CuVSSe (Pmm2, no. 25), ε_biax = -0.5% in the (001) plane by PBEsol -> mean atomic volume 19.5 A^3/atom
YTlOSe (Pmm2, no. 25), ε_biax = +1.6% in the (010) plane by B3LYP -> calculated direct gap Eg,dir 2.448 eV
RhSn (P213), +0.5% uniaxial strain along [110] by rSCAN (remark: doubtful) -> DOS within ~0.2 eV of EF 0.230 states/eV per atom
CdZnS₂ (P3m1, no. 156), ε_biax = +2% in the (0001) plane by HSE06 -> calculated energy band gap 2.55 eV
Ru₆PbGe (P6̄m2, no. 187) by SevenNet-l3i5 (machine-learned potential) -> mean atomic volume 15.2 A^3/atom
anti-Ruddlesden-Popper Sr4Sb2O (I4/mmm) by r2SCAN -> lowest optical phonon frequency at Γ (imaginary shown as negative) -28.73 cm-1
V₃Fe₃Sn₂ (P6̄m2, no. 187) by PBE -> magnetization M 0.69 μB per atom
Sr₂H₂ClBr (P4mm, no. 99) by SevenNet-l3i5 (machine-learned potential) -> elastic stiffness constant C44 20.60 GPa
Cd₃Zn (Pm3̄m, no. 221) by PW91 -> calculated energy band gap 0.00 eV
LuGaO3 (C2/m) by SevenNet-0 (machine-learned potential) -> enthalpy of formation -2.82 eV atom⁻¹
CaAl₂C₂ (P2/m, no. 10) by LDA -> DOS within ~0.2 eV of EF 0.270 states/eV per atom
NbZrTaO6 (P3m1) by PBE -> mean atomic volume 10.7 A^3/atom
AuAlOSe (P4/nmm) by PBEsol -> DOS within ~0.2 eV of EF 0.127 states/eV per atom
PbGe (F4̄3m, no. 216) by optB86b-vdW -> DOS within ~0.2 eV of EF 0.188 states/eV per atom, Fermi velocity averaged over the Fermi surface 8.236 10⁵ m/s
CuH (P63mc) by r2SCAN -> mean atomic volume 8.0 A^3/atom [expt.: volume = 8.36 Å³/atom (diffraction)]
Rb₆TlAlO₆ (Cm, no. 8) by SevenNet-l3i5 (machine-learned potential) -> compression modulus 32 GPa